Calculated properties

At the r2SCAN-D4//ωB97X-D3(BJ) level, the gas-phase ion-pair formation e⁻ + isoprene → CH2CHCCH2⁺ + CH3⁻ + e⁻ (parent molecule: 2-methyl-1,3-butadiene) (remark: not checked against measurements) shows a thermochemical threshold at 0 K of 11.20 eV.
According to B2GP-PLYP-D3(BJ)//ωB97X-D3(BJ), the gas-phase dissociative electron attachment e⁻ + nBuOH → nBu + OH⁻ (parent molecule: 1-butanol) (remark: not checked against measurements) has a thermochemical threshold at 0 K of 2.14 eV.
At the HSE06-D3(BJ)//r2SCAN+rVV10 level, the etch step *Hf + *OH + HCl(g) + H2O(g) → *Hf-Cl + H2O(g) + H2O(g) (HCl turning OH into H2O, with H2O as the proton's relay) on hydroxylated (-111) surface of monoclinic HfO2, with 2.3 terminal OH, 2.3 bridging OH and 2.3 H2O per nm² (1.31 nm² supercell) (remark: not checked against measurements) shows an initial-state coadsorption energy E_coads for both molecules (negative values indicate binding) of -1.33 eV, a reaction energy ΔE = E(separated products) − E(separated reactants) of -0.55 eV, an energy of the adsorbed product state with respect to the separated reactants of -2.06 eV and a combined desorption energy of the two gas-phase products of 1.51 eV.
At the DFT (r2SCAN) level, Al2O3 (space group No. 167) (corundum prototype, 1D strain along the normal to (0001), transverse lattice vectors frozen) (remark: past the first instability in r2SCAN) shows an elastic strain energy per atom under a tensile strain of 15% of 257.1 meV/atom, an elastic strain energy per atom under a tensile strain of 18% of 354.4 meV/atom and an elastic strain energy per atom under a tensile strain of 21% of 454.3 meV/atom.
At the r2SCAN with semicore states level, a Zn atom (bonded to 5 O at 2.00 to 2.34 Å) in a-InGaZnO (In:Ga:Zn = 10:1:1) (quenched sample no. 3, free of defects) (remark: such values missed their lab check; a learned potential made the glass) shows an electric quadrupole interaction constant C_Q(⁶⁷Zn) of -8.3 MHz.
According to harmonic transition-state theory on rev-vdW-DF2, the decomposition of SiHCl2* to SiCl2* and H* on the Sc/Si-terminated (010) surface of ScSi indexed with c < a < b (remark: this method missed its lab check on barriers; the path may rise further; only an estimate, as no saddle converged; a reactant or product has no intact minimum; further bonds break past the saddle) has a log10 of the reverse rate constant in s⁻¹ at 300 °C, per site at unit coverages of 6.9.
At the DFT (r2SCAN) level, Pd2Be (space group I4/mmm) shows a lattice parameter a of 2.7541 Å and a unit-cell parameter c of 9.7928 Å. Experiment gives it a = 2.75, c = 9.715 Å (295 K, powder X-ray diffraction).
According to HSE06 on r2SCAN+rVV10 geometries, a free-standing (100) film of 4 cation layers cut from body-centred tetragonal (P42/mnm) GaN (indexed on a 5.5 × 5.5 × 3.2 Å cell, bare) (remark: this method missed its lab check; the k-mesh can miss a band edge) has an ionisation energy from the bulk band edge (mean of both faces) of 6.32 eV.
At the LAK on r2SCAN geometries level, an O atom (bonded to 1 In, 1 Ga and 1 Zn at 1.82 to 2.05 Å) in amorphous InGaZnO4 of low density (5.53 g/cm³) (defect-free, quenched sample 4) (remark: such values missed their lab check; a learned potential made the glass) shows a ¹⁷O quadrupolar coupling constant C_Q of 3.63 MHz.
At the r2SCAN+rVV10 level, the removal of one surface atom as H2O(g) on restructured clean β-Ga2O3(010) after a surface uptake of 10.2 HF nm⁻² (1.37 nm² supercell) (remark: not checked against measurements; a rebuilt layer, which a real surface needn't reach; an upper bound) shows a removal energy at the easiest site found, with any ligands taken from the surface of 1.58 eV.
According to LAK on r2SCAN geometries, a Zn atom (bonded to 4 O; 2.92 Å from the defect) at an O vacancy holding one H (charge -1; as H on metal; the missing O was bonded to 3 In and 1 Zn; nearest metals In at 1.9 Å, In at 2.2 Å, In at 2.2 Å, In at 2.4 Å and Zn at 2.9 Å) in a-InGaZnO (In:Ga:Zn = 4:2:3) (remark: such values missed their lab check; a learned potential made the glass; it may ionize in a larger cell; metals trap two of the electrons, and in HSE06 such forms are almost never as stable as charge +1) has an electric quadrupole interaction constant C_Q(⁶⁷Zn) of 18.0 MHz.
At the ωB97M-V/SMD//B3LYP-D4 with no outer waters level, aqueous C6H5O3⁻ (singlet; ligand, in any protonation state: maltolate) shows an IAO-derived charge q on the most negatively charged ligating atom of -0.86 e.
At the PBEsol ΔSCF on r2SCAN+rVV10 geometries level, a Hf atom (in C8H13HfO; bonded to O and 6 C, and to O of the surface) of the adsorbed product of the step O-H* + Hf(MeCp)2Me(OMe) → O-Hf(MeCp)Me(OMe)* + MeCpH on α-cristobalite SiO2(101) with 4.9 Q³ silanols/nm² (adsorption density 0.61 nm⁻²) (remark: not checked against measurements; the product may have lower forms; less sure for a transition metal in a compound) shows a core-level Hf 4f7/2 binding-energy shift (relative to Hf bonded to O and 11 C in gaseous Hf(MeCp)2Me(OMe)) of 0.65 eV.
At the ωB97M-V//ωB97X-D3(BJ) level, the gas-phase dissociation SnMe2I2⁻ → SnMe2I + I⁻ (remark: not checked against measurements) shows a D(0 K) of 1.37 eV.
At the r2SCAN on PBEsol geometries level, substitutional Sc (Cu site) at the 1/2⟨110⟩ dislocation of edge character in Cu (space group No. 225) (b = 1/2⟨110⟩, line direction ⟨112⟩, slip plane (111), defect spacing of 8.7 Å along the line) (remark: this method missed its lab check) shows a binding energy to the dislocation (positive = attractive) of 0.51 eV.
According to transition-state theory on rev-vdW-DF2//r2SCAN+rVV10 (no better than guessing on published processes), the initial uptake of tricarbonyl(2,3-dimethylbutadiene)ruthenium with no inhibitor on clean TiN(100) vs. amorphous Si3N4 (4.3 NH2/nm², 4.3 NH/nm²) (precursor supplied at 10 Pa) (remark: this method missed its lab check on sticking probabilities; first steps on ideal surfaces, not a film's selectivity; one patch of a glass that a learned potential made; the limits are for a further step that takes 1 s or no time; the slab has a lower form; this approach missed its lab check on selectivity; uptake on TiN(100) is rough) has a lower limit of the base-10 logarithm of the rate of uptake on TiN(100) relative to that on Si3N4 at 150 °C of 15.7, a lower limit of the base-10 logarithm of the rate of uptake on TiN(100) relative to that on Si3N4 at 250 °C of 12.1, a lower limit of the base-10 logarithm of the rate of uptake on TiN(100) relative to that on Si3N4 at 350 °C of 9.7, an upper-bound log10 uptake-rate ratio TiN(100)/Si3N4 at 150 °C of 17.1, an upper-bound log10 uptake-rate ratio TiN(100)/Si3N4 at 250 °C of 13.4 and an upper-bound log10 uptake-rate ratio TiN(100)/Si3N4 at 350 °C of 10.9.
According to r2SCAN + transition-state theory with r2SCAN vibrations, nickel-on-silicon-site plus silicon monovacancy pair in NiSi (space group No. 62) (remark: this method missed its lab check on diffusion in compounds; its lowest form is Ni vacancy plus 2 × Ni on Si's site; a lower path may exist; uses lower magnetic states in which it wasn't relaxed) has a log₁₀ of the defect's own diffusivity parallel to a (cm²/s, not multiplied by defect concentration) at 300 °C of -14.8.
According to r2SCAN molecular dynamics, one impact of a neutral 42 eV Ar atom on graphite (0001) substrate (target at 0 K, bombarded at normal incidence, line of incidence 0.70 and 0.72 Å from two C atoms in the top surface plane, depth zero at the highest host atom, negative on the vacuum side) (remark: one trajectory, not a mean) has an instantaneous slab kinetic energy (t = 0.9 fs) of 0.00 eV, an instantaneous slab kinetic energy (t = 5.5 fs) of 0.00 eV, an instantaneous slab kinetic energy (t = 10.1 fs) of 0.07 eV, an instantaneous slab kinetic energy (t = 15.1 fs) of 1.54 eV, an instantaneous slab kinetic energy (t = 18.7 fs) of 6.08 eV and an instantaneous slab kinetic energy (t = 23.3 fs) of 13.98 eV.
At the DFT (r2SCAN) level, H_i near the Al2O3/4H-SiC(0001) interface (2.5 Å into the 4H-SiC from interface 1, the Si face, (0001), of 4H-SiC against Al2O3, bonded to 1 C + 1 Si at charge +1, bonded to 3 Si at charge -1, Fermi level at the VBM of 4H-SiC, against H2 molecules) (remark: one site in one model; not checked against measurements) shows a defect formation energy in charge state 0 of 2.98 eV and a defect formation energy in charge state -1 of 3.87 eV.
At the DFT (PBEsol) level, polar orthorhombic (Pca21) Hf0.5Zr0.5O2 with Y on 6.25% of the cation sites and compensating vacancies on 1.56% of the O sites (clamped to the polar phase's (111) plane at 0% biaxial strain, in its own lowest orientation, one quasi-random Hf15Zr15Y2O63 cell) (remark: not checked against measurements) shows a calculated bandgap (counting any defect levels) of 3.39 eV.
According to PBEsol on r2SCAN geometries, amorphous TaC with one Ta atom replaced by Rh (average over sites) (remark: not checked against measurements; a learned potential made the glass; some hops don't start from their lowest state; sites were chosen for an easy hop of the host's atom) has a jump barrier into an adjacent tantalum vacancy of 0.67 eV.
According to RPBE, Ti substituting for Rh at the Σ5 (310)[001] symmetric tilt grain boundary in RhAl with the CsCl structure (solute concentration at the boundary of 1 atom/0.84 nm²) (remark: not checked against measurements) has a free-surface minus interface segregation energy per solute atom (Rice-Wang, negative = embrittling), with the most stable site on either fracture surface of 0.05 eV.
According to r2SCAN with spin–orbit coupling, B2 AlRu (geometry optimized at the r²SCAN level) has a ρ₀ × λ, isotropic constant electron mean free path of 5.71 ×10⁻¹⁶ Ω m².
According to DFT (PBEsol), the W vacancy at the 1/2⟨111⟩ screw dislocation in W (space group Im-3m) (Burgers vector 1/2⟨111⟩, line along ⟨111⟩, one defect per 8.2 Å of line) (remark: the same calculation in r2SCAN missed its lab check) has a binding energy to the dislocation (positive = attractive) of 0.94 eV.